{"formula": "Sr5Rh2", "sg": "C2/c", "xc": "DFT-r2SCAN", "theoretical density [g/cm3]": 4.47, "formation energy ΔE_cp relative to the most competing phases [meV atom⁻¹]": -7, "cohesion energy [eV per atom]": 3.03, "total DOS at the Fermi energy [per eV per atom]": 0.52}
{"formula": "monoclinic Cu2SiS3", "xc": "DFT-r2SCAN", "heat of formation [eV per atom]": -0.55}
{"formula": "pyrite-type magnesium peroxide", "xc": "DFT-r2SCAN", "theoretical density [g/cm3]": 3.33, "formation energy ΔE_cp relative to the most competing phases [meV atom⁻¹]": 120, "cohesion energy [eV per atom]": 4.33, "measured": "density 3.3 g/cm³, cohesive energy 303.6 kcal/mol (single crystal, atomization enthalpy at 298.15 K)"}
{"formula": "Ba2SrZn2P4", "sg": "C2/m", "xc": "DFT-HSE06", "calculated lowest direct bandgap [eV]": 0.57}
{"formula": "aluminum arsenide", "xc": "strained cells' levels (r²SCAN, without spin-orbit coupling)", "hole deformation potential [eV]": 2.3}
{"formula": "BaMo2O3(PO4)(P2O7)", "sg": "Cc", "xc": "HSE06, on the structure from r²SCAN+U, of the electrons alone, at long wavelengths", "linear birefringence": 0.212, "refractive index": 1.900}
{"formula": "C14 MgCo2", "sg": "P63/mmc", "xc": "DFT-r2SCAN", "mean imaginary relative permittivity ε″ due to interband transitions in the 800–2500 nm range": 34.1, "mean absorption cross section per unit volume of a small sphere in water at wavelengths from 700 to 1350 nm [μm² per μm³]": 4.4, "mean absorption cross section per unit volume of a small sphere in water at wavelengths from 400 to 700 nm [μm² per μm³]": 18.0}
{"formula": "Mg2Ni2Sn(101) surface", "sg": "Immm", "case": "treated as non-magnetic", "xc": "r²SCAN+rVV10", "surface formation energy [J m-2]": 1.17}
{"formula": "silicon disulfide", "sg": "P2_1/c", "xc": "HSE06+D3", "heat of formation [eV per atom]": -0.74, "measured": "SiS2 (Ibam): formation enthalpy -250 kJ/mol (298 K, thermochemical tables)"}
{"formula": "Hf3SiO8", "sg": "I-42m", "xc": "at 1064 nm, r²SCAN carried to HSE06's gap by Miller's rule", "maximum second-order NLO coefficient d with the second harmonic co-polarized with the 1064 nm pump [pm/V]": 2.28, "powder d_eff (λ = 1064 nm) [pm/V]": 1.67, "NLO FOM d²/n³ (phase-matched, 1064 nm) [pm²/V²]": 0.25}
{"formula": "Cu2MoSe4", "sg": "I-42m", "xc": "rev-vdW-DF2", "net magnetic moment μ [μB/atom]": 0.00}
{"formula": "HfV2O6", "sg": "Pbcn", "case": "temperature: 300, mass of: Hf, mass: 50.9", "xc": "Boltzmann equation in the hybrid HSE06, with Hf's mass set to 50.9", "mean frequency-normalised phonon broadening at 300 K from HSE06 Boltzmann transport with one element's atomic mass artificially changed [%]": 2.04, "relative coherence contribution to the lattice thermal conductivity at 300 K (BTE, HSE06, mass of one element modified) [%]": 20.76, "proportion of heat-carrying phonon scattering due to 4-phonon interactions at 300 K (Peierls-Boltzmann equation, HSE06 hybrid functional, one element assigned a different mass) [%]": 4.7, "phonon mean free path at 50% cumulative lattice thermal conductivity at 300 K (BTE, HSE06, one element's mass changed) [nm]": 10.4}